{"compound": "Cs2AgIrCl6", "space_group": "P-3m1, no. 164", "method": "WC", "calculated direct band gap [eV]": 1.968}
{"compound": "GeSiO4", "space_group": "Cmmm, no. 65", "system": "under biaxial strain of +2% in the (001) plane, other dimensions fixed", "method": "GAM", "calculated direct band gap [eV]": 2.478}
{"compound": "MgTe2", "space_group": "Pnnm", "method": "MVS", "calculated direct band gap [eV]": 1.453}
{"compound": "LaSc3N4", "space_group": "P-43m, no. 215", "system": "fixed YSc3N4 cell", "method": "PBEsol", "calculated direct band gap [eV]": 2.114}
{"compound": "chalcopyrite silver aluminum diselenide", "space_group": "I-42d, no. 122", "system": "1.5 GPa", "method": "HISS+SOC", "calculated direct band gap [eV]": 2.812, "expt.": "AgAlSe2 (I-42d) at ambient pressure: band gap = 2.55 eV"}
{"compound": "C40 tungsten disilicide", "system": "under biaxial strain of +2% in the (10-10) plane, other dimensions fixed", "method": "LDA (VWN)", "remark": "doubtful: the gap is so narrow that the bands may be crossed or inverted", "calculated direct band gap [eV]": 0.582}
{"compound": "CsSrP", "space_group": "P4/nmm, no. 129", "method": "r2SCAN", "calculated direct band gap [eV]": 1.786}
{"compound": "Ga3AlSb4", "space_group": "Cm, no. 8", "method": "PBE0", "calculated direct band gap [eV]": 1.494}
{"compound": "ScAgSeTe", "space_group": "R-3m, no. 166", "system": "fixed YAgSeTe cell", "method": "HSE06", "calculated direct band gap [eV]": 2.041}
{"compound": "magnesium pyroarsenate (Mg2As2O7)", "space_group": "C2/m, no. 12", "system": "15 GPa", "method": "PBEsol0", "calculated direct band gap [eV]": 7.013}
{"compound": "copper zinc tin sulfide (Cu2ZnSnS4)", "space_group": "I-4, no. 82", "system": "ε_[001] = -4.5%, uniaxial", "method": "HSE06", "calculated direct band gap [eV]": 1.250}
{"compound": "cubic perovskite potassium tantalum oxide", "system": "+2% strain along the [111] axis, no transverse cell relaxation", "method": "HSE06", "calculated direct band gap [eV]": 4.053, "ΔE vs. the undeformed cell [meV/atom]": 5.209, "longitudinal stress in uniaxial tension (+) or compression (−) [GPa]": 6.917, "expt.": "unstrained KTaO3 (Pm-3m): smallest direct gap = 4.35 eV (single crystal, spectroscopic ellipsometry)"}
{"compound": "CdAl2O4", "space_group": "P-42m", "method": "HSE06", "calculated direct band gap [eV]": 4.206}
{"compound": "α-molybdenum ditelluride", "system": "under +3% shear between [1-100] and [0001]", "method": "HSEsol", "calculated direct band gap [eV]": 1.405, "expt.": "unstrained MoTe2 (P63/mmc): smallest direct gap = 1.06 eV (spectroscopic ellipsometry)"}
{"compound": "LaIn2BiTe4", "space_group": "P2/m, no. 10", "system": "biaxially strained by +1.2% in the (001) plane", "method": "HISS", "remark": "doubtful: the gap is so narrow that the bands may be crossed or inverted", "calculated direct band gap [eV]": 0.993}
{"compound": "Sc2InN3", "space_group": "P-3m1, no. 164", "system": "2 GPa", "method": "HSE06", "calculated direct band gap [eV]": 3.312}
{"compound": "Mg3CdS4", "space_group": "Cmmm, no. 65", "method": "evGW@r2SCAN", "calculated direct band gap [eV]": 3.402}
{"compound": "HfSiO4", "space_group": "I41/amd", "system": "+1% uniaxial strain along [001]", "method": "r2SCAN+rVV10", "calculated direct band gap [eV]": 6.413}
{"compound": "MgZnIn4O8", "space_group": "F-43m, no. 216", "system": "ε_[111] = -1.5%, uniaxial", "method": "r2SCANh+SOC", "calculated direct band gap [eV]": 3.085}
{"compound": "Ag2HfSeTe2", "space_group": "Cmc21", "method": "r2SCAN", "calculated direct band gap [eV]": 0.408}
{"compound": "GaBr2I", "space_group": "P-1", "method": "HSE06+D3", "calculated direct band gap [eV]": 4.116}
{"compound": "AlNO4", "space_group": "I-4, no. 82", "method": "HSE06@PBE", "calculated direct band gap [eV]": 8.742}
{"compound": "RbLiZnS2", "space_group": "I-4m2, no. 119", "method": "LDA", "calculated direct band gap [eV]": 2.577}
{"compound": "Al5As2P3", "space_group": "R3m, no. 160", "system": "biaxially strained by -1.5% in the (0001) plane", "method": "HSE06", "calculated direct band gap [eV]": 2.953, "ΔE vs. the undeformed cell [meV/atom]": 5.810, "average of the two in-plane principal stresses (tension taken as positive) [GPa]": -2.948}
{"compound": "Ba3Sr3As4P2", "space_group": "P-62m", "method": "HSE06", "calculated direct band gap [eV]": 1.337}
{"compound": "cadmium diphosphide (CdP2)", "space_group": "Pna21, no. 33", "system": "under biaxial strain of +2.4% in the (001) plane, other dimensions fixed", "method": "M05-2X", "calculated direct band gap [eV]": 4.267, "expt.": "unstrained CdP2 (P43212): band gap = 2.02 eV (single crystal, 293 K)"}
{"compound": "Ba3In2As3P", "space_group": "C2, no. 5", "system": "4 GPa", "method": "HISS", "calculated direct band gap [eV]": 1.774}
{"compound": "CsSnF2Br", "space_group": "Cm", "system": "+1.5% uniaxial strain along [010]", "method": "HSE06", "calculated direct band gap [eV]": 3.815}
{"compound": "NaIn2I3", "space_group": "Immm, no. 71", "system": "biaxially strained by -3% in the (010) plane", "method": "PBE0+SOC", "calculated direct band gap [eV]": 2.837}
{"compound": "Ca2La2CuAgP4", "space_group": "Cm, no. 8", "method": "LDA", "calculated direct band gap [eV]": 0.223}
{"compound": "Rb2YSbTe4", "space_group": "P2/m, no. 10", "method": "MGGAC", "calculated direct band gap [eV]": 1.852}
{"compound": "molybdenum dinitride (MoN2)", "space_group": "P63/mmc, no. 194", "system": "10 GPa", "method": "mBJ", "calculated direct band gap [eV]": 1.350}